Simulation summary

GeSc2Se2Te2 in I-4m2, +0.8% biaxial strain parallel to (001) / r2SCAN / calculated band gap Eg: 0.42 eV
Sc2Ge2Se2S3 in P3m1, biaxially strained by +1% in the (0001) plane, cell otherwise fixed / LDA / calculated band gap Eg: 0.70 eV
GeBiAsTe4 in I-4m2 / PBEsol / calculated band gap Eg: 0.00 eV
Zn5CdS6 in P3m1, under 1 GPa / PBE+D3(BJ) / calculated band gap Eg: 1.91 eV
ZrAsBr, two-dimensional crystal, uniaxial ΔL/L0 = -1.2% along the in-plane direction orthogonal to a shortest lattice vector / PW91 / calculated band gap Eg: 1.55 eV
CoCuAl2 in Cmmm / LAK / calculated band gap Eg: 0.00 eV
ZnCd3Se2Te2 in P3m1 / HSE06@PBE / calculated band gap Eg: 0.92 eV
Cs2SiS4 in C2/m / r²SCAN0 / calculated band gap Eg: 4.76 eV
ordered Hf0.5Zr0.5O2 in I41/a, +3% biaxial strain parallel to (001) / HSE06@PBE / calculated band gap Eg: 5.68 eV
TaHf in P4/mmm / SCAN / calculated band gap Eg: 0.00 eV
Ta2Hf3Se8Te2 in P3m1, under 1 GPa / r²SCAN+D3(BJ) / calculated band gap Eg: 0.00 eV
zinc-blende ZnS in F-43m, -0.75% uniaxial strain along [111] / PBE+D3(BJ) / calculated band gap Eg: 2.15 eV [experimental value: unstrained ZnS (β, F-43m): band gap = 3.54 eV (300 K)]
Zn3SeTe2 in P3m1 / GW (G0W0 from LDA) / calculated band gap Eg: 1.38 eV
Fe3Ni2Rh in P3m1 / PBEsol / calculated band gap Eg: 0.00 eV
YLuO3 in P3m1 / GW (G0W0 from PBE) (remark: doubtful: the result may have an error that comes from the set-up or the analysis) / calculated band gap Eg: 4.34 eV
Ni2PAs in Amm2, +3% uniaxial strain along [010] / LDA / calculated band gap Eg: 0.00 eV
AlGa2P3 in C222 / PBE / calculated band gap Eg: 1.64 eV
beta-InSe in P63/mmc / HSE06@PBE / calculated band gap Eg: 0.98 eV [experimental value: band gap = 1.34 eV (as the energy of the lowest free exciton, at 17 K, by optical absorption, on a single crystal)]
rock salt TiN in Fm-3m, biaxially strained by +2.25% in the (001) plane, cell otherwise fixed / revTPSS / calculated band gap Eg: 0.00 eV [experimental value: unstrained TiN (rock-salt (B1), Fm-3m): band gap = 0 eV (a metal, no gap)]
Al2CuPtNi2 in P-4m2, under 20 GPa / LDA / calculated band gap Eg: 0.00 eV
YGe3 in Cmcm / PBEsol / calculated band gap Eg: 0.00 eV
K3Cl2Br in P-3m1 / PBE0@PBE / calculated band gap Eg: 6.47 eV
AlGa2InS6 in R3 / HSE06@PBE / calculated band gap Eg: 2.02 eV
Ti2LaKO6 in Amm2 / PBE / calculated band gap Eg: 1.90 eV